Calculated properties

crystal  space group  case  method  remark  result  expt.
monoclinic GeNi8Si7  Cm, no. 8  Ag-for-Ni substitution (Ag_Ni) (site 4 of 6), doped with 12.5% silver  DFT-LDA  -  density of states within about 0.4 eV of the Fermi level 0.334 states/eV per atom  -
rutile HfO2  P42/mnm  (001) surface, 4.8 Å film  DFT-LDA  -  calculated smallest direct gap 2.471 eV  bulk HfO2 (phase not stated): smallest direct gap = 5.9 eV
tetragonal As2Pd  I4/mmm, no. 139  2D form, 2-layer-thick film  DFT-LDA  -  work function 4.8 eV  -
TiVO4  P-421m  (100) surface, 4.6 Å film  DFT (PBE)  -  mean distance to the nearest neighbour 1.809 Å; distance between the film's outermost nuclei 4.285 Å; shortest distance between two atoms 1.784 Å  -
alpha-GeTe  R3m, no. 160  (11-20) surface, t_film = 4.2 Å  DFT-LDA  -  ionization potential 4.6 eV  -
tetragonal MnNNb  I4_1md, no. 109  -  PET-OMat-S (machine-learned potential)  doubtful: it relaxed to a cell whose proportions differ from the given one's by over 8%  lowest optical phonon at the zone centre (negative if imaginary) 115.3 cm⁻¹  -
BN  P-6m2  -  DFT-LDA  -  bulk modulus 156 GPa  BN (zinc blende, F-43m): bulk modulus = 400 GPa (300 K, adiabatic, derived from elastic constants)
GeS2Se2Sn  -  2D form  HSE06 hybrid DFT  doubtful  ionization potential 6.6 eV  -
orthorhombic AlGa3Mg2O8  Imm2, no. 44  neutral Ga vacancy (V_Ga) (4-fold site), 28-atom supercell  DFT-LDA  -  mean outward shift of the defect site's first shell of neighbours 0.155 Å; largest shift of a host atom 0.159 Å  -
WMoSe4  Pmma  -  PET-OMAD-S+D3(BJ) (machine-learned potential)  -  volume 19 Å³ per atom  -
cubic ITl  Fm-3m, no. 225  -  DFT (PBE)  -  lattice constant a 7.126 Å; density 6.081 g/cm³; mean distance to the nearest neighbour 3.563 Å; shortest distance between two atoms 3.563 Å  ITl (Cmcm): density = 7098 kg/m³ (288 K)
tetragonal NbP  I4_1md, no. 109  (110) surface, t_film = 10.5 Å  DFT (PBE)  doubtful: it includes the strain energy of another functional's geometry  surface energy 2.2 J/m²  -
orthorhombic Ge3O8Zr  Immm, no. 71  -  r2SCAN meta-GGA  -  lattice constant a 5.985 Å; lattice constant b 6.337 Å; lattice constant c 6.510 Å  -
akimotoite (MgO3Si)  -  Sn-for-Mg substitution (Sn_Mg), 1 of 14 replaced  PBE+D3(BJ)  -  calculated widest gap near the Fermi level 3.437 eV; calculated gap between filled and empty levels 3.437 eV  undoped MgO3Si (enstatite, Pbca): band gap = 8.8 eV (300 K, normal-incidence specular reflectance)
orthorhombic As3Ga2In  Imm2, no. 44  (010) surface, t_film = 12.2 Å  DFT (PBE)  -  ionization potential 4.9 eV  -
Ga2TeSe  -  neutral Se vacancy in a sheet, 36-atom cell  PBE+D3(BJ)  doubtful  ionization potential 4.8 eV  -
L12 TiNi3  Pm-3m  -  PET-OMat-S (machine-learned potential)  -  volume 12 Å³ per atom  TiNi3 (P63/mmc): volume = 11.67 Å³/atom (diffraction)
tetragonal Ag9AuInSn  P4mm, no. 99  neutral Au antisite on the Ag site (Au_Ag) (next to 8 Ag, 2 Au and 2 Sn), 24-atom supercell  AM05  -  density of states within about 0.4 eV of the Fermi level 0.289 states/eV per atom  -
monoclinic S6Sn2Ti  C2/m, no. 12  2D form, 2-layer-thick film  DFT-LDA  -  mean electron mass 0.59 electron masses  -
hexagonal AcN  P6_3mc, no. 186  C-for-N substitution (C_N), 1 of 24 replaced  r2SCAN+D3(BJ)  doubtful: it includes the strain energy of another functional's geometry  substitution energy 3.8 eV  -
monoclinic HfNbO8TiZr  P2, no. 3  -  WC  -  net moment 0.1 μB per atom  -
triclinic Al3As6B2Ga  P1, no. 1  -  DFT (PBE)  -  lattice constant a 3.825 Å; lattice constant b 6.678 Å; lattice constant c 10.20 Å; density 4.268 g/cm³; mean distance to the nearest neighbour 2.253 Å; mean distance from Ga to its 4 nearest neighbours 2.447 Å  -
monoclinic Si6TaW2  C2/m, no. 12  -  DFT (PBE)  -  lattice constant a 8.605 Å; lattice constant b 3.241 Å; lattice constant c 9.770 Å  -
Sc2AlInN4  Cm  -  DFT (PBE)  -  hole mass (harmonic mean over directions) 0.524 m_e  -